First-principles data

| compound | symmetry | theory | result | measured |
|---|---|---|---|---|
| tetragonal K₂ReOF₄ | P4/mmm | DFT (r2SCAN) | E_f -2.56 eV atom⁻¹ | - |
| trigonal LiC₆I | P3 | DFT (r2SCAN) | volume per atom 14.6 A^3/atom | - |
| tetragonal Ca₃Mn₂Si₃O₁₂ | I4₁/a | r2SCAN+U | theoretical minimum direct energy gap 1.42 eV | - |
| cubic KTaO₃ | - | hybrid DFT (HSE06) | theoretical minimum direct energy gap 4.24 eV; crystal density 7.03 g/cm^3; decomposition energy ΔE_d (compound minus competing phases) -82 meV/atom | smallest direct gap = 4.35 eV (single crystal, spectroscopic ellipsometry), density = 6.97 g/cm³ (perovskite) |
| monoclinic lithium bismuth fluoride Li₃BiF₆ | Cc | hybrid DFT (HSE06) | theoretical minimum direct energy gap 7.07 eV | - |
| PuHf2O6 | P21/c | hybrid DFT (HSE06) | theoretical VBM–CBM gap 2.81 eV | - |
| tetragonal cesium nickel fluoride CsNiF₄ | P4/mmm | r2SCAN+U | crystal density 4.78 g/cm^3; decomposition energy ΔE_d (compound minus competing phases) 65 meV/atom | - |
| zabuyelite (Li2CO3) | C2/c | r2SCAN+rVV10 | theoretical VBM–CBM gap 5.80 eV | optical gap = 7.5 eV (roughly, between 7.1 and 7.6 eV by the onset's assumed shape, at 295 K, by reflection electron energy loss spectroscopy) |